First-principles data

Crystal  Symmetry  System  Functional  Remark  Calculated electronic band gap [eV]  expt.
Mg2AsBr  #160  -  GGA-PBE  -  0.15  -
Ta2O5  Pmmn  -1.5% uniaxial strain along [001]  PBE0@PBE  -  4.65  unstrained Ta2O5 (phase not stated): band gap = 4.0 eV (approximate)
ordered SrZr0.5Hf0.5O3  #25  -  HSE06@PBE  -  5.41  -
CuScOSe  #25  -  PBE0  doubtful: the step to a band edge, which was taken from another method's bands, may not hold here  1.84  -
tellurium-I  -  ε_biax = +3.6% in the (0001) plane  HSE  doubtful: the step to a band edge, which was taken from another method's bands, may not hold here  0.53  unstrained Te (P3121): band gap = 0.33 eV (0 K)
WVN2  #44  -1% [100] uniaxial strain  GGA-PBE  -  0.00  -
PbZrO2Se  P4/mmm  at 12 GPa  r²SCAN  -  1.16  -
InYN2  #6  -  HSE  -  2.05  -
ordered Ge0.5Si2.5N4  #6  ε_biax = -1% in the (010) plane  HSE06+D3(BJ)  -  5.54  -
BiCdO2Cl  -  two-dimensional crystal  HSE06@PBE  -  4.31  -
ordered MgSn0.5Ge0.5O3  #146  -  HSE  -  4.70  -
tetragonal perovskite potassium metaniobate  -  -  GGA-PBE  -  1.60  -
ordered Sr0.5Ca0.5SnO3  #121  -  r2SCANh  -  4.04  -
Ge2SbGaTe5  #156  -  GGA-PBEsol  -  0.00  -
CuAgYBaO5  #99  ε_biax = +1% in the (001) plane  GGA-PBE  -  0.00  -
AlInScYO6  #146  +3% [1-100] uniaxial strain  HSE  -  5.07  -
ordered Sn0.5Ge0.5Se0.5Te0.5  #160  ε_biax = -1.5% in the (0001) plane  GGA-PBEsol  -  0.15  -
Nb2Ti2CN3  #47  ε_biax = -1% in the (100) plane  GGA-PBEsol  -  0.00  -
ScAl3C3  P63/mmc  +1% uniaxial strain along [0001]  HSE03  -  0.63  -
Y6ScAlN8  P2/m  +1% uniaxial strain along [100]  LDA  doubtful: the gap is so narrow that the bands may be crossed or inverted  0.05  -
wurtzite cadmium(II) selenide  #186  -  GW (G₀W₀@PBE)  -  1.16  band gap = 1.7 eV (300 K)
WNbS4  -  sheet  r²SCAN  -  0.00  -
LiAsF6 (lithium hexafluoroarsenate(V))  #148  -2% [11-20] uniaxial strain  GGA-PBEsol  -  5.03  -
defect chalcopyrite cadmium selenogallate  -  ε_biax = -1.5% in the (001) plane  HSE06@PBE  -  2.10  unstrained CdGa2Se4 (I-4): band gap = 2.43 eV
HfSnO4  R-3m  at 5 GPa  MS2  -  2.77  -
Al3P2As  #156  -  HSE  -  2.10  -
ordered Hf0.75Zr0.25O2  #65  external pressure of 7.5 GPa  PBE0@PBE  -  6.19  -
WNbCN  #31  -  revPBE  -  0.00  -
Mg3SSeTe  #156  -  r²SCAN  -  2.02  -
wurtzite MgTe  P63mc  -  r2SCAN+SOC  -  2.89  band gap = 3.49 eV (β, wurtzite, direct)
ordered H2Mg0.5Cd0.5O2  -  two-dimensional crystal, in-plane ε_xx = ε_yy = +1%  GGA-PBE  -  2.76  -
ordered Zn0.4Cd0.6S0.8Te0.2  #119  -  WC  -  0.30  -